DFT results

With PBE+U, we obtain for AgGeO5V in C2/c a cell volume per atom of 12 Å³/atom.
Calculations on AlAsGa3N2P in Cm (-0.75% biaxial strain in the (010) plane) with PET-OMat-S (machine-learned potential) yield a cell volume per atom of 16 Å³/atom.
Calculations on As2MgRe in R3m with DFT (PBE) yield a cell volume per atom of 24 Å³/atom.
Calculations on AsIn4P3 in Amm2 with DFT (PBE) yield a cell volume per atom of 27 Å³/atom.
Calculations on La4O9Y2 in C2/m (-0.75% biaxial strain in the (001) plane) with DFT (r2SCAN) yield a cell volume per atom of 15 Å³/atom.
With DFT (PBE), we obtain for AuCl6Cs2Mn in P-3m1 (at 2 GPa) a cell volume per atom of 27 Å³/atom.
Calculations on Ba2LaO6Ta in R-3 with SevenNet-l3i5 (machine-learned potential) yield a cell volume per atom of 17 Å³/atom.
Calculations on AlN2Sc in Cm (-3% uniaxial strain along [001]) with DFT (r2SCAN) yield a cell volume per atom of 12 Å³/atom.
With SevenNet-l3i5 (machine-learned potential), we obtain for Th2Al in I4/mcm a cell volume per atom of 28 Å³/atom.
Calculations on Al3As2P in Cmc21 (+3% uniaxial strain along [010]) with DFT (PBEsol) yield a cell volume per atom of 22 Å³/atom.
With DFT (PBE), we obtain for BCo3Ge in I4/mcm a cell volume per atom of 11 Å³/atom.
Measurements on FeNi (P4/mmm) find a volume of 11.49 Å³/atom (diffraction). With MEAM (force field), we obtain for FeNi in Fmmm a cell volume per atom of 11 Å³/atom.
With DFT (PBE), we obtain for Mo3N4W in P-3m1 (+3% biaxial strain in the (0001) plane) a cell volume per atom of 11 Å³/atom.
With PET-MAD-S 1.6 (machine-learned potential), we obtain for Be3Hg2S4Se in R3m a cell volume per atom of 19 Å³/atom.
Calculations on Hf3N4Ti in Pm-3m (-1% biaxial strain in the (111) plane) with DFT (PBEsol) yield a cell volume per atom of 11 Å³/atom.
In the lab, MoTe2 (P63/mmc) shows a volume of 24.96 Å³/atom (diffraction). With rev-vdW-DF2, we obtain for MoTe2 in P21/m a cell volume per atom of 25 Å³/atom.